Task: estimate the MACE-MPA-0 (machine-learned potential) result for Al2Ga3InN6 (#8) (+2% uniaxial deformation along [100], cell otherwise fixed).
Answer: strain energy 4.511 meV per atom and uniaxial stress σ (positive in tension) 5.949 GPa

Task: estimate the GFN1-xTB (tight binding) result for ω-Nb.
Answer: mean atomic volume 19.8 Å³ per atom
In the lab, Nb (Im-3m) shows a volume of 18.07 Å³/atom (diffraction).

Q: What does DFT-LDA give for InGa (Aem2) (+2.4% uniaxial strain along [001], other dimensions held)?
A: The electronic DOS in a window of about ±0.2 eV centered on the Fermi energy is 0.216 states/eV per atom, the strain energy is 3.299 meV per atom and the uniaxial stress σ (positive in tension) is 1.888 GPa.

Q: What does DFT (r2SCAN) give for Cd5S2SeTe2 (#160) (under uniaxial strain of -2.25% in the [0001] direction)?
A: The average Poisson strain is 0.697 %.

Task: estimate the DFT-LDA result for antifluorite K2Te (under 2 GPa).
Answer: calculated Eg 2.17 eV

Task: estimate the PET-OMat-S (machine-learned potential) result for Mn2PI (#156) (remark: not the ground state; doubtful: it relaxed to a cell whose proportions differ from the given one's by over 8%).
Answer: lowest zone-centre optic mode frequency (negative when imaginary) 28.95 cm-1

Q: What does DFT (PBEsol) give for CsTiBr3 (P63/mmc) (remark: doubtful: the k-mesh, or the interpolation on it, may be too coarse)?
A: The max. atomic spin moment ms is 1.052 μ_B.

Task: estimate the MACE-MPA-0 (machine-learned potential) result for NiPdPt2Co2 (#12) (biaxially strained by -1% in the (001) plane).
Answer: strain energy 2.978 meV per atom and average in-plane stress (tensile positive) -3.630 GPa

Q: What does DFT (PBEsol) give for a nanosheet of GaGe2SbS5 (lattice parameters set to ScGe2SbS5 values)?
A: The calculated Eg is 0.68 eV.

Q: What does DFT-LDA give for MgSiN2 (P3m1)?
A: The formation energy is -1.33 eV atom⁻¹.

Q: What does DFT (PBEsol) give for Ti2CN (R-3m) (-1.6% uniaxial strain along [0001])?
A: The mean atomic volume is 9.5 Å³ per atom.

Q: What does DFT (PBEsol) give for γ-TaNO (under uniaxial strain of +1.5% in the [010] direction)?
A: The strain energy is 2.787 meV per atom and the uniaxial stress σ (positive in tension) is 4.614 GPa.

Q: What does r2SCAN+rVV10 give for VPtTe4 (P2/m) (at 2 GPa)?
A: The electronic DOS in a window of about ±0.2 eV centered on the Fermi energy is 0.415 states/eV per atom, the spin polarization P close to the Fermi level is 24.97 % and the max. atomic spin moment ms is 1.834 μ_B.

Task: estimate the PBE+D3(BJ) result for HgPbI4 (#166).
Answer: average electron effective mass 0.46 mₑ

Q: What does MACE-MPA-0 (machine-learned potential) give for Co6PtFe (#123) (strained +5.4% in shear between [001] and [100])?
A: The strain energy is 13.42 meV per atom and the shear stress is 6.778 GPa.

Task: estimate the DFT (r2SCAN) result for Zn3HgSe2Te2 (#25) (biaxially strained by +1% in the (001) plane).
Answer: unit-cell edge length a 4.277 angstrom, cell parameter along the b axis 4.296 angstrom, c-axis lattice parameter 11.93 angstrom, ρ 6.137 g/cm^3, mean nearest-neighbour distance 2.562 angstrom and shortest Hg–neighbor distance in the first coordination shell 2.686 angstrom